At the DFT-PBE level, Ta3FeAl2B (Fd-3m) shows a cell volume per atom of 14 Å^3/atom.

According to PET-OMat-S (machine-learned potential), WO3 (tungsten trioxide) (Pbca) (remark: doubtful) has a cell volume per atom of 14 Å^3/atom. In experiments on WO3 (P21/c), the volume is 13.22 Å³/atom (diffraction).

At the DFT (r2SCAN) level, YSc2InN4 (P2/m) (uniaxial [001] strain of +1%) shows a cell volume per atom of 13 Å^3/atom.

At the rigid-ion Morse (force field) level, rutile tin dioxide (P42/mnm) (uniaxial [001] strain of +1.5%) shows a cell volume per atom of 12 Å^3/atom. Measurements on unstrained SnO2 (P42/mnm) find a volume of 11.97 Å³/atom (diffraction).

According to DFT-PBEsol, Co4NiSi10 (I4/m) (-1.5% (001) biaxial strain) has a cell volume per atom of 12 Å^3/atom.

At the PBE+U level, ErVO4 (erbium orthovanadate) (I41/amd) shows a cell volume per atom of 13 Å^3/atom. Experimentally, it has a volume of 13.17 Å³/atom (diffraction).

At the PBE+D3(BJ) level, In2GaSb3 (P3m1) shows a cell volume per atom of 33 Å^3/atom.

According to PET-MAD-S 1.6 (machine-learned potential), Ta2Nb2MoC5 (R-3m) (+2% (0001) biaxial strain) has a cell volume per atom of 11 Å^3/atom.

According to DFT-PBEsol, wurtzite ZnS (P63mc) has a cell volume per atom of 19 Å^3/atom. Experimentally, it has a volume of 19.81 Å³/atom (diffraction).

At the DFT-PBE level, Mn2CO (P-6m2) shows a cell volume per atom of 9 Å^3/atom.

At the SevenNet-l3i5 (machine-learned potential) level, PbSn2Se3 (P-3m1) (uniaxial [0001] strain of -1.5%) shows a cell volume per atom of 28 Å^3/atom.

At the PET-OMat-S (machine-learned potential) level, NiHg4 (Im-3m) shows a cell volume per atom of 24 Å^3/atom.

At the PET-OMAD-S+D3(BJ) (machine-learned potential) level, PtSn2Nb2S10 (Cm) shows a cell volume per atom of 19 Å^3/atom.

According to revTPSS, Ag3Sb3Bi2 (Pm) (at p = 1.5 GPa) has a cell volume per atom of 24 Å^3/atom.

According to CHGNet 0.3.0 (machine-learned potential), LaCeO3 (P3m1) (+2.4% (0001) biaxial strain) has a cell volume per atom of 16 Å^3/atom.

According to GFN1-xTB (tight binding), GaAl2PAs2 (P3m1) (uniaxial [0001] strain of +0.5%) has a cell volume per atom of 22 Å^3/atom.

At the rev-vdW-DF2 level, WMoSTe3 (Imm2) shows a cell volume per atom of 24 Å^3/atom.

At the vdW-DF2 level, fluorite-type CoSi2 (Fm-3m) (-2.25% biaxial strain in the (110) plane) shows a cell volume per atom of 13 Å^3/atom. Measurements on unstrained CoSi2 (Fm-3m) find a volume of 12.87 Å³/atom (diffraction).

At the DFT-PBEsol level, Sn2PbSi (R3m) shows a cell volume per atom of 32 Å^3/atom.

At the DFT (r2SCAN) level, MgLaLuO4 (I4mm) (at p = 3 GPa) shows a cell volume per atom of 12 Å^3/atom.

According to PET-OMat-S (machine-learned potential), CaNi5 (P6/mmm) has a cell volume per atom of 14 Å^3/atom.

According to PET-OMAD-S (machine-learned potential), La2PtAlSi2 (Imm2) has a cell volume per atom of 22 Å^3/atom.

At the DFT-PBE level, CrTi6C4Al (P-6m2) (+0.5% (0001) biaxial strain) shows a cell volume per atom of 13 Å^3/atom.

At the CHGNet 0.3.0 (machine-learned potential) level, Pb2SrIrO6 (Fm-3m) (at p = 12 GPa) shows a cell volume per atom of 14 Å^3/atom.